DFT-r2SCAN gives thorium zirconium nitride (ThZrN2) (No. 166) a volume per atom of 14.3 Å3/atom. DFT-HSE06 gives TlGeCl3 (No. 7) a computed band gap of 3.75 eV. r²SCAN+U+rVV10 gives the (011) triclinic copper metavanadate surface an E_surf of 0.68 J/m^2. DFT-r2SCAN gives the (100) ordered Zr0.5Ti2.5N2 surface (No. 12) (remark: on the Ti2N side of (100), nearest to Ti) an activation barrier E_a for H2O(ads) dissociation calculated with the r2SCAN functional of 0.15 eV and a transition-state energy E_TS for dissociative adsorption of H2O (r²SCAN) of -0.71 eV. HSEsol predicts that barium lead molybdenum oxide (Ba23PbMo8O48) (No. 2) has a computed band gap of 2.69 eV. DFT-r2SCAN gives WBAs (Cmcm) a magnetic moment of 0.00 μB/atom. DFT-r2SCAN gives ScIrAl2 (Cmcm) a magnetic moment of 0.00 μB/atom. DFT-r2SCAN predicts that potassium hafnium nitride (KHf2N3) (No. 194) has a compression modulus of 143 GPa. DFT-r2SCAN gives holmium platinum germanide (Ho2PtGe6) (No. 64) a volume per atom of 19.6 Å3/atom. DFT-r2SCAN predicts that hafnium niobium antimonide (Hf2NbSb2) (No. 129) has a heat of formation of -0.49 eV/atom. r²SCAN+rVV10 predicts that V2MnTl3KTeO12 (No. 1) has a volume per atom of 15.7 Å3/atom. DFT-r2SCAN gives AlP (P63cm) a volume per atom of 31.0 Å3/atom. r²SCAN+rVV10 gives LiTlBa2Mg4W2O24P4 (No. 5) a computed band gap of 2.93 eV. the study of a defect (r²SCAN, against HSE06's band edges, with one trapped carrier's self-interaction removed) gives a hydrogen interstitial in barium bismuth oxide (Ba2Bi2O5) (No. 14) an E_form (mid-gap Fermi level, growth conditions favoring the defect) of 0.03 eV. DD-r²SCANH gives MgV2O6 (C2/m) a computed band gap of 5.28 eV. DFT-r2SCAN gives Mo2CuSbO8 (No. 15) a magnetic moment of 0.00 μB/atom. BEEF-vdW, on RPBE's structures gives the (201) molybdenum iron boride surface (No. 127) (slab: large) a ΔE_ads of C* (DFT, BEEF-vdW) of 1.33 eV, a ΔE_ads of O* (DFT, BEEF-vdW) of -1.23 eV and a carbon adsorption energy minus oxygen adsorption energy with the BEEF-vdW functional of 2.56 eV. r²SCAN+U+rVV10 gives yttrium molybdenum oxide (Y2Mo2O7) (No. 88) a D_calc of 5.91 g/cm³ and a formation energy with respect to competing phases of -25 meV atom⁻¹. DFT-HSE06 gives Li2MgSiS4 (Pnma) a volume per atom of 19.9 Å3/atom. r²SCAN, against HSE06's band edges gives a nitrogen atom occupying an oxygen lattice site in NaW2O9As (No. 19) a classical carrier capture barrier ΔE_b of 0.02 eV. DFT-PBEsol gives the (0001) SnTa36Si17C18 surface (No. 187) an E_surf of 2.67 J/m^2. DFT-r2SCAN predicts that CaGe38TcTe8Se32 (No. 1) has a heat of formation of -0.16 eV/atom. DFT-r2SCAN gives the (0001) surface of Sr2Ir5Ga2 (R-3m) an E_surf of 1.56 J/m^2. DFT-r2SCAN predicts that RhPdCu2ZnAl3 (R3m) has a magnetic moment of 0.00 μB/atom. DFT-r2SCAN predicts that titanium molybdenum phosphide (TiMo2P) (No. 121) has a compression modulus of 221 GPa. DFT-r2SCAN predicts that the (100) face of lead tin oxide (PbSn2O6) (No. 136) has an E_surf of 1.25 J/m^2. DFT-r2SCAN gives Al2BaLi2O2N2 (No. 83) a magnetic moment of 0.00 μB/atom. DFT-r2SCAN gives the (210) face of rhenium cobalt silicide (ReCoSi) (No. 62) (slab: large) an E_ads of H2O (r2SCAN) of -0.84 eV, an E_ads of NH3 (r2SCAN) of -1.35 eV and an adsorption energy of H2O relative to that of NH3 at the r²SCAN level of 0.51 eV. DFT-r2SCAN predicts that calcium lanthanum copper oxide (Ca2LaCu4O8) (No. 13) has a heat of formation of -1.91 eV/atom. DFT-r2SCAN gives scandium niobate (No. 12) a magnetic moment of 0.00 μB/atom. DFT-r2SCAN predicts that gallium arsenate (No. 13) has a volume per atom of 13.5 Å3/atom. Experiment gives GaAsO4 (P3121) a volume of 13.63 Å³/atom (293 K, diffraction). r²SCAN+rVV10 gives Bi4Si3S12 (No. 220) a D_calc of 4.65 g/cm³, a formation energy with respect to competing phases of 139 meV atom⁻¹ and a cohesive energy per atom of 3.70 eV/atom.